Within r2SCAN+rVV10, potassium yttrium plutonium telluride (K3YPu2Te6) (C2/m) is found to have a volume of 36.0 Å^3/atom.
Pd5Ga intermetallic (C2/m) was studied in r²SCAN, where its volume equals 14.8 Å^3/atom.
Within r²SCAN, L10 AgAu (P4/mmm) is found to have a volume of 17.4 Å^3/atom.
Within r²SCAN, K2Pb(BO3)2 (R-3m) is found to have a volume of 13.2 Å^3/atom.
Within r²SCAN, rubidium barium magnesium fluoride (Rb2BaMgF6) (P21/c) is found to have a volume of 17.9 Å^3/atom.
Within r2SCAN+U, gamagarite (Ba2FeV2O8(OH)) is found to have a volume of 13.7 Å^3/atom. In experiments on Ba2FeV2O8(OH) (P21/m), the volume is 13.64 Å³/atom (293 K, diffraction).
Within r2SCAN+U, Pb2Cu(PO4)2 (C2/m) is found to have a volume of 14.7 Å^3/atom.
Within r2SCAN+rVV10, NaMgAsTe3 (P21/m) is found to have a volume of 30.0 Å^3/atom.
Within r2SCAN+rVV10, sodium yttrium uranium telluride (Na4Y3UTe8) (R-3m) is found to have a volume of 31.5 Å^3/atom.
lanthanum palladium germanide (La2Pd2Ge) (Immm) was studied in r²SCAN, where its volume equals 22.7 Å^3/atom.
Within r²SCAN, BaPdP2O7 (Pnma) is found to have a volume of 14.6 Å^3/atom.
Sr2Ag7Sn (P-4m2) was studied in r²SCAN, where its volume equals 23.7 Å^3/atom.